Benchmark for ZrNbP (Pnma)

Volume. Calculations give 17.14 Å³/atom with GGA-PBE, 16.6 Å³/atom with GGA-PBEsol, 17.26 Å³/atom with SevenNet-0 (machine-learned potential), 17.09 Å³/atom with r²SCAN, 17.15 Å³/atom with PET-MAD-S 1.6 (machine-learned potential) and 17.72 Å³/atom with SevenNet-l3i5 (machine-learned potential). Experiment gives 17.08 Å³/atom (diffraction).